DFT results

Crystal  Symmetry  Case  Functional  Remark  Result  measured
Ca3Cu2O5  Immm, orthorhombic  F_O center (site 3 of 3), 10% F doping  SOGGA11  doubtful: the average over energy may be far from the value at the Fermi level itself, and can even change the other way  DOS near EF (about ±0.4 eV) 0.187 states/eV per atom  -
Sn6AsTe3S2  C2/m, monoclinic  -  r²SCAN  -  DOS near EF (about ±0.4 eV) 0.296 states/eV per atom  -
Zn2Cr3GaSe8  R-3m, rhombohedral  neutral V_Cr center, supercell of 28 atoms  vdW-DF2  not the ground state; doubtful: the moment doesn't fit the electron count, so bands are partly filled on this k-mesh  net magnetic moment of the simulation cell (spin only) 12.89 μB; maximum local spin moment 2.850 μB  -
MgSc2MoO6  R3, rhombohedral  neutral Sc_i center, supercell of 40 atoms  r²SCAN  -  displacement d_max of the most displaced host atom 0.457 Å  -
Zr6NiSi5  P-1, triclinic  dopants far apart  r²SCAN  -  DOS near EF (about ±0.4 eV) 0.509 states/eV per atom  -
CdO  -  (10-10) film, about 13 Å thick  HSEsol  -  CBM depth below vacuum 5.27 eV  -
W2MoSe4Te2  Cm  -  HSE06+D3  -  average distance from Se to its 3 nearest neighbors 2.520 Å  -
ScRh2Si  I4/mmm, tetragonal  -  PET-OMAD-S (machine-learned potential)  -  volume 14.1 Å3/atom  -
(100)-oriented RhCo2Ni surface  I4/mmm, tetragonal  7.1-Å-thick slab  r²SCAN  -  average distance from each atom to its closest neighbor 2.490 Å; height difference between the highest and lowest nuclei in the film 5.455 Å; shortest interatomic distance 2.484 Å  -
PrZn3P3  P63/mmc, hexagonal  -  r²SCAN  doubtful: the cells may be in different spin or electronic states, so their differences needn't come from the stated change  DOS near EF (about ±0.4 eV) 0.431 states/eV per atom; spin polarization near EF 86.49 %; maximum local spin moment 2.059 μB  -
Nb2Mo2S3Se5  Cm, monoclinic  2D sheet, 1-layer-thick film  HSE06+D3(BJ)  -  calculated direct band gap 0.524 eV  -
(100)-oriented Hg3STe2 surface  Imm2, orthorhombic  6.7-Å-thick slab  GGA-PBEsol  -  ionization potential 5.09 eV  -
HfZrRuRh  F-43m, cubic  -  MACE-MPA-0 (machine-learned potential)  without LO-TO splitting  maximum zone-center phonon frequency (no LO-TO splitting) 180 cm⁻¹  -
La4AsPTe2  Pmm2, orthorhombic  -  LDA+SOC  -  DOS near EF (about ±0.4 eV) 0.449 states/eV per atom  -
(11-20)-oriented Ba8Sr6Ir surface  R-3, rhombohedral  11.4-Å-thick slab  HSE  -  calculated band gap 0.00 eV  -
MgSc2Hf  P4/mmm  neutral Hf-on-Mg antisite, 48-atom cell, from the pure elements  r²SCAN  -  energy of formation 1.38 eV  -
CaCu2O3  Pmmn  Bi substituting for Cu, 1 in 16  SOGGA  doubtful: it includes the strain energy of another functional's geometry  substitutional energy -0.05 eV  -
Hf8Al3GaS2  P1, triclinic  -  GGA-PBEsol  doubtful: it relaxed to a cell whose proportions differ from the given one's by over 8%  DOS near EF (about ±0.4 eV) 0.615 states/eV per atom; alloy formation enthalpy from the C2/m parent compounds Hf4Ga2S and Hf4Al2S 5.883 meV per atom  -
BaRh2P2  I4/mmm, tetragonal  neutral V_Ba center, supercell of 25 atoms  LDA  -  DOS near EF (about ±0.4 eV) 0.581 states/eV per atom  -
(010)-oriented ZrPdGe surface  P21/m, monoclinic  3.9-Å-thick slab  PET-OMAD-S (machine-learned potential)  -  γ_surf 1.98 J/m^2  -
gamma′-Ni3Al  -  -  EAM (force field)  -  B0 114 GPa  bulk modulus 173.9 GPa (single crystal)
TaCu2Zn3  P4/mmm, tetragonal  neutral V_Zn center (14-fold site), supercell size: 24 atoms, reference: pure elements  GAM  -  energy of formation 2.10 eV  -
PdPS  Pbcn, orthorhombic  2D sheet, 1-layer-thick film  HISS  -  calculated band gap 2.77 eV  bulk PdPS (Pbcn): band gap 1.4 eV (single crystal, 300 to 450 K, thermal gap, twice the activation energy, resistivity vs temperature)
YZrP2  R-3m, rhombohedral  -  LDA  -  DOS near EF (about ±0.4 eV) 0.372 states/eV per atom  -
La4AgGa  P4/mcc, tetragonal  neutral V_La center, supercell of 24 atoms  HSE  -  DOS near EF (about ±0.4 eV) 0.942 states/eV per atom  -
Te4O9  R-3  Nb substituting for Te (6-fold site), 1 in 8  HSE  doubtful: it includes the strain energy of another functional's geometry  substitutional energy -4.48 eV  -
ordered In0.2Al0.8Sb  Imm2, orthorhombic  -  MGGAC  -  directional harmonic mean hole mass ⟨1/mh*⟩⁻¹ 0.284 m_0; median ħω of optical transitions 4.387 eV  -
Ir2CuZn5  I4/mmm  neutral Ir-on-Cu antisite, 32-atom cell, from the pure elements  r²SCAN  doubtful  energy of formation 0.04 eV  -
(100)-oriented Au2Ag2SnBi surface  I4mm, tetragonal  4.1-Å-thick slab  r²SCAN  -  average distance from each atom to its closest neighbor 2.753 Å; height difference between the highest and lowest nuclei in the film 5.210 Å; shortest interatomic distance 2.735 Å  -
A15 Cr3Si  -  Nb_Cr center, 1/24 substitution  r²SCAN  -  DOS near EF (about ±0.4 eV) 0.637 states/eV per atom  -
MgMoN2  P63/mmc  Pd substituting for Mg, 1 in 8  HSE  doubtful: the run may have ended in a false, metastable or unconverged electronic or spin state  calculated HOMO-LUMO energy gap ΔEHL 0.065 eV  -
GaAl4P2As3  R3m, rhombohedral  Si_Ga center, 1/4 substitution  HSE  -  calculated largest eigenvalue gap in the neighborhood of the Fermi level 1.779 eV; calculated HOMO-LUMO energy gap ΔEHL 0.000 eV  -